First-principles data

MoV₂W (Fm3̄m, #225) / r2SCAN meta-GGA / shear modulus 63 GPa / Young's modulus 175 GPa
CoNi3Si8 (Pm-3m), (221) surface, no spin / r2SCAN meta-GGA / surface energy σ 1.49 J/m²
γ-Au5Zn8 (I-43m) / r2SCAN meta-GGA / calculated density 12.44 g/cm^3 / formation energy ΔEcp relative to the most competing phases 26 meV per atom / E_coh 2.40 eV atom⁻¹ / density of states at the Fermi level 0.12 per eV per atom
As5Se8 (F-43m) / r²SCAN+rVV10 / K0 38 GPa
O₅SiSn₃ (Cc, #9), (001) surface / r2SCAN meta-GGA (remark: perhaps lowered by a distortion) / surface energy σ 0.38 J/m²
A-site-ordered perovskite CaCu₃O₁₂Ru₄, V(O)⁰, O-rich chemical potentials / r2SCAN meta-GGA / formation enthalpy 3.62 eV
As₃In₅S₃ (Pmm2, #25) / G0W0 with the Wannier-Mott model (from r²SCAN) (remark: with the binding by the Wannier-Mott model) / computed optical bandgap at the G0W0/BSE level 1.11 eV / lowest zero-momentum exciton energy EX (G0W0/BSE) 1.11 eV
GdNiZn (P6̄2m, #189), (112̄1) surface / r2SCAN meta-GGA (remark: on the GdNi side of (11−21), next to Gd and Ni) / energy of dissociatively adsorbed H₂S with adjacent fragments, using the r²SCAN functional -2.47 eV
InLa₄Mg₃ (Im3̄m, #229) / r2SCAN meta-GGA / mean formation energy of a set of vacancies 1.38 eV
MnNi₇ (Fm3̄m, #225), (111) surface / BEEF-vdW, on RPBE's structures / ΔE_ads of O* (DFT, BEEF-vdW) -0.19 eV
AlGaN₂ (P3m1, #156) / r2SCAN meta-GGA / shear modulus 122 GPa / Young's modulus 306 GPa
BCo (Pnma, #62) / BEEF-vdW / net magnetic moment μ 0.00 μB/atom
chalcopyrite CdGeP2 (I-42d) / HSE06 hybrid DFT / computed electronic band gap 1.74 eV [measured: band gap = 1.72 eV]
FeNi5Al2 (Cmmm), (221) surface / r2SCAN meta-GGA / surface energy σ 2.07 J/m²
Mg₄O₅V (I4/m, #87), ion: Na, by: interstitial, directions: 1 / HSE06 (on a learned potential's structures, which DFT didn't relax again where its forces were small, with any size correction from that potential's own relaxations, and in HSE06's lattice) (remark: here with no correction for the supercell's size) / sodium interstitial migration energy along the most favorable pathway (HSE06) 0.475 eV
Hf₃N₈Y₅ (R3̄m, #166) / r²SCAN+rVV10 / net magnetic moment μ 0.00 μB/atom
Li3Pb (Fm-3m), (110) surface / r²SCAN+rVV10 / work function φ 3.84 eV
Bi₂BrTe (R3̄m, #166), (0001) surface / the study of adsorption in HSE06+D4 (starting from r²SCAN+rVV10's structures) / E_ads of CO (HSE06+D4) -0.06 eV
AlBaGaO₄ (C2, #5) / HSE06 hybrid DFT / computed Eg^dir 5.35 eV / computed band gap with SOC 5.35 eV
CuRuTb (Imma, #74) / r2SCAN meta-GGA / K0 139 GPa
Nb4O5 (P42/nmc), interstitial Br / r2SCAN meta-GGA / excess volume of the cell with one added Br atom over the pristine cell 21.7 Å^3 / net cell magnetic moment change ΔM for one added Br atom 0.78 μ_B
Zn2GaPN4 (Pmn21) / HSE06 hybrid DFT / computed electronic band gap 3.65 eV
wurtzite-stannite Cu₂MgS₄Si / r2SCAN meta-GGA / lowest formation energy of an AB + BA antisite defect pair 0.35 eV
Cu₁₃Ge₂ (P1̄, #2) / r2SCAN meta-GGA / calculated density 9.02 g/cm^3 / formation energy ΔEcp relative to the most competing phases 20 meV per atom / E_coh 3.87 eV atom⁻¹ / density of states at the Fermi level 0.26 per eV per atom
In₃₁Se₃₂TcTe₁₆ (Cm, #8) / HSE06 hybrid DFT / computed electronic band gap 1.18 eV
Cr₈O₄₈SrTe₈Y₇ (P1̄, #2) / r²SCAN+U / shear modulus 73 GPa / Young's modulus 190 GPa
rock-salt BrRb (Fm3̄m, #225) / r2SCAN meta-GGA / E_f -1.99 eV atom⁻¹ [measured: formation enthalpy = -395 kJ/mol (NaCl type)]
SrSn3Se4 (R-3m) / r2SCAN meta-GGA / volume 28.5 Å3/atom
CuTh₂ (I4/mcm, #140) / DFT (PBEsol) / computed electronic band gap 0.00 eV [measured: band gap = 0 eV (a metal, no gap)]
Au₂BaS₂ (I4₁/amd, #141) / r2SCAN meta-GGA / volume 27.1 Å3/atom [measured: volume = 26.10 Å³/atom (293 K, diffraction)]
Sb₂Sc₃Se (C2/m, #12) / r2SCAN meta-GGA / volume 23.8 Å3/atom
C₂H₄O₂SeS (Pc, #7), (112̄) surface / r²SCAN+rVV10 (remark: may be polar) / surface energy σ 0.33 J/m²